InGa7Sb8 (F-43m) | PET-OMat-S (machine-learned potential) | bulk modulus B: 40 GPa
orthorhombic RuIr3 (Pmmm) | DFT-PBEsol | bulk modulus B: 382 GPa; vs experimental value: Ir0.75Ru0.25 (alloy, Fm-3m): bulk modulus = 332 GPa (X-ray diffraction in a diamond anvil cell)
tetragonal CuGa2AsS2 (I-4m2) | PET-MAD-S 1.6+D3(BJ) (machine-learned potential) | bulk modulus B: 75 GPa
monoclinic In3Y2SbTe6 (Cm) | DFT-PBEsol | bulk modulus B: 32 GPa
rhombohedral Ba2AuAs (R3m) | DFT-PBEsol | bulk modulus B: 28 GPa
hexagonal HfZr2N3 (P-6m2) | DFT-PBEsol | bulk modulus B: 269 GPa
monoclinic Ca6S5Se (C2/m) | DFT-PBEsol | bulk modulus B: 60 GPa
trigonal GaInAsBi (P3m1) | DFT-PBEsol | bulk modulus B: 47 GPa
monoclinic AgZnSO4F (C2/c) | SevenNet-l3i5 (machine-learned potential) | bulk modulus B: 62 GPa
tetragonal Zr2MoAg (P4/mmm) | DFT-PBEsol | bulk modulus B: 133 GPa
monoclinic Mn2Fe3 (C2/m) | MACE-MPA-0 (machine-learned potential) | bulk modulus B: 103 GPa; vs experimental value: Mn2Fe3 (alloy, Fm-3m): bulk modulus = 123 GPa (293 K, ultrasonic pulse-echo overlap)
tetragonal AgCu (P4/nmm) | DFT-r2SCAN | bulk modulus B: 124 GPa